{"compound": "rhombohedral CrNaSe2", "space_group": "R-3m", "method": "r²SCAN", "net magnetic moment [μB/atom]": 0.75, "experimental value": "saturation moment per atom 0.75 μB (single crystal, in a saturating field, 2 K, SQUID magnetometry)"}
{"compound": "orthorhombic TlNa5O4", "space_group": "Pmmn", "method": "r²SCAN", "net magnetic moment [μB/atom]": 0.00}
{"compound": "orthorhombic Al2NiLu", "space_group": "Cmcm", "method": "GGA-PBE", "net magnetic moment [μB/atom]": 0.00}
{"compound": "monoclinic Fe2ZnRb4GeS8", "space_group": "P2", "method": "r²SCAN", "net magnetic moment [μB/atom]": 0.38}
{"compound": "β-K2Te2", "space_group": "P63/mmc", "method": "r²SCAN+rVV10", "net magnetic moment [μB/atom]": 0.00}
{"compound": "orthorhombic GaCsCl4", "space_group": "Pmn2_1", "method": "optB86b-vdW", "net magnetic moment [μB/atom]": 0.00}
{"compound": "Li4BiSe2I3", "space_group": "R-3m", "method": "r²SCAN+D4", "net magnetic moment [μB/atom]": 0.00}
{"compound": "monoclinic CuBa3O2F4", "space_group": "P2_1/m", "method": "r²SCAN+rVV10", "remark": "the magnetic order is undecided", "net magnetic moment [μB/atom]": 0.10}
{"compound": "hexagonal BeRu3Ti3Ge2", "space_group": "P-62m", "method": "r²SCAN", "net magnetic moment [μB/atom]": 0.00}
{"compound": "monoclinic RuPrSi2", "space_group": "P2_1/m", "method": "GGA-PBE", "remark": "4f moments left out", "net magnetic moment [μB/atom]": 0.00}
{"compound": "orthorhombic ordered Ta1.5Nb0.5Ni", "space_group": "F222", "method": "r²SCAN", "net magnetic moment [μB/atom]": 0.00}
{"compound": "cubic Pt3Mg4H6", "space_group": "Im-3m", "method": "r²SCAN", "net magnetic moment [μB/atom]": 0.00}
{"compound": "γ-GeTe", "method": "HSEsol", "net magnetic moment [μB/atom]": 0.00}
{"compound": "trigonal Co3O5Cl", "space_group": "P31m", "method": "r²SCAN+rVV10", "net magnetic moment [μB/atom]": 0.00}
{"compound": "SbSI", "space_group": "I-4", "method": "r²SCAN", "net magnetic moment [μB/atom]": 0.00}
{"compound": "cubic Al6Pt7Y4", "space_group": "Im-3m", "method": "GGA-PBE", "net magnetic moment [μB/atom]": 0.00}
{"compound": "wurtzite MnO", "space_group": "P63mc", "method": "PBE0", "net magnetic moment [μB/atom]": 0.00}
{"compound": "Pb2WO5", "space_group": "C2/m", "method": "GGA-PBE", "net magnetic moment [μB/atom]": 0.00}
{"compound": "cubic PbPd2Li", "space_group": "Fm-3m", "method": "r²SCAN", "net magnetic moment [μB/atom]": 0.00}
{"compound": "monoclinic Tl2SeO3", "space_group": "C2/m", "method": "r²SCAN+rVV10", "net magnetic moment [μB/atom]": 0.00}
{"compound": "tetragonal Ba2AgIO6", "space_group": "I4/m", "method": "r²SCAN+rVV10", "net magnetic moment [μB/atom]": 0.00}
{"compound": "orthorhombic CrZnO4", "space_group": "Cmcm", "method": "GGA-PBE", "net magnetic moment [μB/atom]": 0.00}
{"compound": "K3CuS2", "space_group": "Ibam", "method": "HSEsol", "net magnetic moment [μB/atom]": 0.00}
{"compound": "AgGa5Te8", "space_group": "P-42m", "method": "r²SCAN+rVV10", "net magnetic moment [μB/atom]": 0.00}